Computed values

DFT (LDA) gives hexagonal nickel(II) sulfide (+2% biaxial strain in the (0001) plane) a cell volume per atom of 12.7 Å³ per atom. Measurements on unstrained NiS (P63/mmc) find a volume of 13.71 Å³/atom (300 K, diffraction).

DFT-PBEsol gives TiVHf2O8 (space group C222) a cell volume per atom of 12.4 Å³ per atom.